{"formula": "Y₄MgS₇", "sg": "Cm, monoclinic", "xc": "r2SCAN", "magnetic moment per atom [μB per atom]": 0.0}
{"formula": "LuAuTe2", "sg": "R-3m", "xc": "r²SCAN+rVV10", "magnetic moment per atom [μB per atom]": 0.0}
{"formula": "Si₂SeS₃", "sg": "C2, monoclinic", "xc": "r²SCANh", "theoretical band gap [eV]": 3.9}
{"formula": "Lu₄Fe₃O₁₂", "sg": "C2/m, monoclinic", "xc": "r2SCAN", "magnetic moment per atom [μB per atom]": 0.0}
{"formula": "Rb₂CuCl₆", "sg": "C2/c, monoclinic", "xc": "r2SCAN", "magnetic moment per atom [μB per atom]": 0.0}
{"formula": "B1 MnO", "xc": "r²SCAN+U", "theoretical band gap [eV]": 2.1, "lab value": "band gap 4.1 eV (powder, O K-edge x-ray emission and absorption)"}
{"formula": "Cs₂SnI₃Br₃", "sg": "R3m, rhombohedral", "xc": "r²SCAN+rVV10", "theoretical band gap [eV]": 0.8, "lab value": "Cs2SnI3Br3 (cubic, Fm-3m): band gap 1.43 eV"}
{"formula": "Cs₂KBiF₆", "sg": "I4/m, tetragonal", "xc": "HSE06", "theoretical band gap [eV]": 6.3}
{"formula": "LiZnF₃", "sg": "Pnma, orthorhombic", "xc": "PBEsol", "magnetic moment per atom [μB per atom]": 0.0}
{"formula": "TaNb₄Si₃", "sg": "I4/mcm, tetragonal", "xc": "r2SCAN", "magnetic moment per atom [μB per atom]": 0.0}
{"formula": "CsAgFeF₆", "sg": "C2/c, monoclinic", "xc": "r²SCAN+U", "magnetic moment per atom [μB per atom]": 0.0}
{"formula": "AlPO₄", "sg": "Amm2, orthorhombic", "xc": "PBE", "calculated density [g/cm³]": 1.59, "formation energy with respect to competing phases [meV/atom]": 346, "cohesive energy (E_coh) [eV/atom]": 5.52, "lab value": "AlPO4 (berlinite, P3121): density 2.62 g/cm³ (calculated from X-ray cell)"}